Simulation summary

| Compound | Space group | Theory | Remark | Formation energy per atom [eV/atom] | measured |
|---|---|---|---|---|---|
| S2 Se2 Sn1 Ti1 | Pm | rev-vdW-DF2 | - | -0.77 | - |
| Ga1 Li1 O2 | Imma | MS2 | doubtful: it includes the strain energy of another functional's geometry | -2.03 | - |
| MoSi2-type TaNi2 | - | r²SCAN | doubtful: it includes the strain energy of another functional's geometry | -0.31 | - |
| Ba1 Ge1 Sb2 Zn1 | P-6m2 | TPSS | doubtful: it includes the strain energy of another functional's geometry | -0.30 | - |
| Cu1 Mn1 | R-3m | GGA-PBEsol | doubtful | 0.28 | - |
| Ir2 Th1 | Fd-3m | MACE-MPA-0 (machine-learned potential) | - | -0.82 | formation enthalpy = -234 kJ/mol (give or take 0.035, by high-temperature direct synthesis calorimetry) |
| Mo7CrN8 | P3m1 | GGA-PBE | doubtful: it includes the strain energy of another functional's geometry | -0.40 | - |
| Al1 B3 Nb2 V2 | P6_3/mmc | GGA-PBE | - | -0.41 | - |